With GAM, we obtain for Ca4BiTe2Br (I4/mmm) an average volume per atom of 34.5 A^3/atom.
Calculations on LaPO4 (I41/a) (fixed LaAsO4 cell) with DFT (PBEsol) yield a static dielectric constant of 25.1. In the lab, unstrained LaPO4 (P21/c) shows a static permittivity of 10.4 (polycrystal, microwave resonance).
Calculations on L21 VNi2Sn with PET-OMat-S (machine-learned potential) yield a lowest optical phonon frequency at Γ (imaginary shown as negative) of 111.3 1/cm.
Calculations on V6C3N2 (C2/m) with r2SCAN+SOC yield a mean density of states in a window of roughly ±0.4 eV centred on EF of 0.585 states/eV per atom.
With HISS, we obtain for SnB2TiO6 (R-3) (+1.6% biaxial strain in (11-20), no Poisson relaxation) a computed VBM–CBM gap of 3.86 eV.
Calculations on Mg3PCl3 (Pm-3m) with PET-OMat-S (machine-learned potential) yield a Hill shear modulus of 35.85 GPa, a Hill Young's modulus EH of 88.13 GPa, a C11 of 104.2 GPa, a C12 of 29.24 GPa, a C44 of 34.80 GPa and a Poisson's ratio (Voigt–Reuss–Hill average) of 0.229.
With HSE06 hybrid DFT, we obtain for CaZr2Ir2 (I4/mmm) a bulk modulus B of 126 GPa.
With rSCAN, we obtain for ordered Be2Zn0.5Cd0.5Se3 (P1) a directional harmonic mean hole mass ⟨1/mh*⟩⁻¹ of 0.381 m0.
Calculations on MnHg3Se4 (P-42m) with HISS yield an average volume per atom of 28.1 A^3/atom.
Calculations on ordered ZnSn0.5Si0.5As2 (I-42m) (P = 0.5 GPa) with DFT (PBEsol) yield an average volume per atom of 22.8 A^3/atom.
With HSE06 hybrid DFT, we obtain for La2AgAl7 (P-4m2) (remark: doubtful: it includes the strain energy of another functional's geometry) a heat of formation of -0.46 eV per atom.
Calculations on Ag2ZrCl6 (R-3) with rVV10 yield an average volume per atom of 24.8 A^3/atom.
Calculations on Na2LaSbTe4 (P2/m) with r2SCAN+D3(BJ)-ATM yield a direction-averaged optical dielectric constant of 9.310 and a directionally averaged long-wavelength refractive index of 3.051.
Calculations on Hg3Se2Te (Imm2) with AM05 yield a Hill shear modulus of 15.07 GPa, a Hill Young's modulus EH of 40.64 GPa, a Poisson's ratio (Voigt–Reuss–Hill average) of 0.348, a vL (polycrystal) of 2.866 km s⁻¹, a transverse elastic wave velocity in the polycrystal of 1.383 km s⁻¹ and a θD from elastic constants of 147.1 K.
Calculations on Cu2Te2S (C2/m) (biaxial ε∥ = +3%, (001) plane) with HSE06 hybrid DFT yield an average volume per atom of 23.3 A^3/atom.
With r2SCAN+D4, we obtain for BaSrSbF (P4/nmm) a heat of formation of -2.23 eV per atom.
With rigid-ion Morse (force field), we obtain for MgNiO2 (I41/amd) (+1% biaxial strain in the (001) plane) (remark: not the ground state) an average volume per atom of 9.5 A^3/atom.
With r2SCAN meta-GGA, we obtain for Pt5GaP (P4/mmm) (uniaxial strain ∥ [110]: -4.5%) a mean density of states in a window of roughly ±0.2 eV centred on EF of 0.198 states/eV per atom, an E_strain of 37.22 meV atom⁻¹ and a σ_uniaxial (tensile > 0) of -18.71 GPa.
Calculations on Zr2Zn3Ge (Pmm2) with MACE-MPA-0 (machine-learned potential) yield a heat of formation of -0.38 eV per atom.
With rVV10, we obtain for SnHfV2S8 (P2/m) a heat of formation of -0.96 eV per atom.
Calculations on LaYCN2O2 (P3m1) with HISS+SOC yield a computed minimum direct band gap of 5.646 eV, a Hill shear modulus of 31.10 GPa, a Hill Young's modulus EH of 85.92 GPa, a C11 of 175.0 GPa, a C12 of 89.86 GPa and a C13 of 84.46 GPa.
Calculations on CsLiSnBr4Cl2 (C2) (biaxial ε∥ = -2%, (001) plane) with PET-MAD-S 1.6 (machine-learned potential) yield an average volume per atom of 34.7 A^3/atom.
With PBEsol+D3(BJ), we obtain for ordered SbTeSe0.5S0.5 (P-1) (remark: doubtful: it includes the strain energy of another functional's geometry) a heat of formation of -0.13 eV per atom.
With r2SCAN meta-GGA, we obtain for Nb3Pd (Pm-3n) (remark: doubtful) a λe-ph of 1.785 and an electronic MFP λe (T = 300 K) of 1.013 nm.
Calculations on Ba2Ag5AsSe5S (Cm) with HSE06 hybrid DFT yield an electron effective mass m* of 0.50 m0.
With Hartree-Fock+SOC, we obtain for ordered HgSn0.5Si0.5As2 (I-4) (biaxial ε∥ = -1%, (001) plane) an average volume per atom of 26.7 A^3/atom.
Calculations on GaAl2P3 (I-4m2) with HSE06 hybrid DFT yield a computed VBM–CBM gap of 2.27 eV.
Calculations on MgCd2S2Te (P3m1) with HSE06 hybrid DFT yield an average volume per atom of 27.7 A^3/atom.
With HSE06 hybrid DFT, we obtain for ZrHfNbN3 (P3m1) (-2.25% biaxial strain in (0001), no Poisson relaxation) a computed VBM–CBM gap of 0.00 eV.
With r2SCAN meta-GGA, we obtain for Ga3BP4 (P-4m2) (remark: without LO-TO splitting) an ω_max(Γ) of 645 1/cm.
Calculations on ordered ZrS0.5SeTe0.5 (P3m1) (fixed Ge2SSe2Te cell) with HSE06 hybrid DFT yield a mean density of states in a window of roughly ±0.2 eV centred on EF of 0.207 states/eV per atom.
Calculations on Ga2AlN2As (P3m1) with r2SCAN meta-GGA yield a density ρ of 5.184 g/cc, an average nearest-neighbor distance ⟨dNN⟩ of 2.031 angstrom, a unit cell dimension a of 3.394 angstrom, a c of 8.650 angstrom and a ⟨d⟩ from the As site to its 4 NNs of 2.338 angstrom.